First-principles data

Formula; Symmetry; Method; Remark; Formation energy [eV/atom]; experiment
hexagonal WVN2; P-6, hexagonal; GGA-PBEsol; -; -0.91; -
CsKLi2Cl4; Cmmm; r²SCAN; -; -1.91; -
Sr3CaRh4Sn4; I4mm; HSE; -; -0.74; -
monoclinic Ta4ZrNbC2N4; Cm, monoclinic; GGA-PBEsol; -; -1.00; -
rhombohedral MnIrO3; R-3, rhombohedral; vdW-DF-cx; "not the ground state; doubtful: it includes the strain energy of another functional's geometry"; -1.06; -
hexagonal Ti6InBi; P-6m2, hexagonal; SCAN; doubtful: it includes the strain energy of another functional's geometry; -0.22; -
tetragonal TiTaNb2N4; P4mm, tetragonal; OFR2; -; -1.38; -
V3Ag2; I4/mmm; rev-vdW-DF2; doubtful: it includes the strain energy of another functional's geometry; 0.14; -
rhombohedral SrMg2Sb2O8; R-3, rhombohedral; MACE-MPA-0 (machine-learned potential); -; -2.10; -
BaSr2FeO5; Immm; r2SCAN+rVV10; doubtful: it includes the strain energy of another functional's geometry; -2.63; -
Ag3Sb; Pmmn; MACE-MPA-0 (machine-learned potential); -; 0.02; formation enthalpy = -0.001347 eV/atom (powder)
Mg2NiZn3; R-3m; r²SCAN; -; -0.25; -
SrHOCl; P63mc; SevenNet-0 (machine-learned potential); -; -2.20; -
HfZr3Ge2N2; P3m1; optB88-vdW; doubtful: it includes the strain energy of another functional's geometry; -1.28; -
SnPb2O6; C2/m; GGA-PBEsol; -; -1.12; -
Mg2In2Se3Te2; P-3m1; rev-vdW-DF2; -; -0.74; -
Rb2PdCuF6; Fm-3m; r²SCAN; -; -2.24; -
Gd2CoIr5Pt4; Immm; GGA-PBEsol; -; -0.43; -
tetragonal ZnInGaS4; I-4, tetragonal; GGA-PBEsol; -; -0.70; -
cubic K3NbSe4; I-43m, cubic; r²SCAN; -; -1.31; -
monoclinic BaSr2ZnTe4; P2/m, monoclinic; PBEsol+D3(BJ); doubtful: it includes the strain energy of another functional's geometry; -1.16; -
Y4AgAu3Te2; Imm2; GGA-PBEsol; -; -0.87; -
tetragonal Mn2GaSi; P4/mmm, tetragonal; PET-OMat-S (machine-learned potential); -; -0.24; -
Hf2MnN; Cmcm; r²SCAN; -; -0.98; -